Simulation summary

triclinic Li7NaB4O10 (P1, #1) / r²SCAN (remark: doubtful: it includes the strain energy of another functional's geometry) / ΔH_f: -2.37 eV atom⁻¹
RuCuAl4 (R-3m), (11-20) surface, 4.1 Å film / PBEsol / DOS near E_F (about ±0.2 eV): 0.750 states/eV per atom
CdMgS2 (P3m1) / r2SCANh / calculated largest energy gap near the Fermi level: 3.191 eV / calculated HOMO-LUMO energy gap ΔE_HL: 3.191 eV
tetragonal copper silver bromide CuAgBr2 (P-4m2, #115), neutral Ag vacancy (V_{Ag}), 32-atom simulation cell, with respect to the elemental phases / PET-OMat-S (machine-learned potential) / ΔE_f: -0.35 eV
γ-Ni, (001) surface, 5.2 Å thick film / PET-OMat-S (machine-learned potential) / surface energy σ: 2.46 J/m^2; vs experiment: Ni (Fm-3m): mean surface energy = 2.28 J/m² (solid-vapor surface)
PbCd4S5 (C2/m), (010) surface, 7.8 Å film / PBE0@PBE / calculated direct gap E_g,dir: 2.617 eV
monoclinic Pb3Se2Te (C2/c, #15), (010) surface, 6.6 Å thick film / AM05 (remark: doubtful: it includes the strain energy of another functional's geometry) / surface energy σ: 0.49 J/m^2
B2 AlCo, (110) surface, 9.9 Å thick film / LDA / work function: 5.11 eV
WMoSb2 (P-6m2) / PBE / lowest optical phonon frequency at Γ (imaginary shown as negative): 137.8 cm⁻¹
Hf2ZrC3 (Immm), (001) surface, 19.6 Å film / PBEsol / DOS near E_F (about ±0.2 eV): 0.279 states/eV per atom
trigonal SnGe6Si (P3m1, #156), Ga atom occupying a Sn lattice site (Ga_{Sn}), site fraction 1/4 / PBEsol / energy of substitution: -0.36 eV
BaTeS2 (P-421m), (100) surface, 14.4 Å film / PW91 / calculated direct gap E_g,dir: 1.232 eV
rock-salt NaCl, (110) surface, 8.1 Å thick film / PBE / surface energy σ: 0.31 J/m^2; vs experiment: NaCl (Fm-3m): surface energy = 0.3 J/m² (experimental)
anatase TiO2 (I41/amd, #141), (110) surface, 6.7 Å thick film / r²SCAN / ionization potential (IP): 6.81 eV; vs experiment: TiO2 (anatase, I41/amd): ionisation energy = 7.3 eV (valence band maximum relative to vacuum)
Hg2As3I (C2/c), (001) surface, 16.6 Å film / PBEsol / calculated band-gap energy: 0.00 eV
TaC, (001) film, about 11 Å thick / r²SCAN / work function: 3.53 eV
monoclinic NbScP2Br2 (Pm, #6) / HSE03 / calculated direct gap E_g,dir: 1.306 eV
monoclinic Sb4Se3Te3 (C2/m, #12), nanosheet, layer count 1 / r2SCAN+D3(BJ) / conduction band minimum below the vacuum level: 4.46 eV
trigonal platinum sulfide PtS2 (P-3m1, #164), nanosheet, 2 monolayers / optB88-vdW / calculated band-gap energy: 0.95 eV; vs experiment: PtS2 (1T layered, P-3m1): band gap = 1.03 eV (few layers, film, 3.8 nm, 77 K, STS)
tetragonal Ni-Cu-Al-In compound NiCuAlIn (I4/mmm, #139) / LDA / DOS near E_F (about ±0.4 eV): 0.261 states/eV per atom
orthorhombic tantalum vanadium nitride TaVN2 (Imm2, #44), (100) surface, 8.5 Å thick film / MACE-MPA-0 (machine-learned potential) / surface energy σ: 2.02 J/m^2
KTl2Li3I3Br3 (Cm) / PBEsol / static dielectric constant: 17.1
Rb4HCl3 (P4/mmm), F substituting for Cl (site 1 of 2), 1 in 12 / LDA (remark: doubtful: it includes the strain energy of another functional's geometry) / energy of substitution: -1.08 eV
orthorhombic sodium gold copper oxide Na6AuCuO4 (Cmmm, #65) / PBE / calculated largest energy gap near the Fermi level: 1.502 eV / calculated HOMO-LUMO energy gap ΔE_HL: 1.502 eV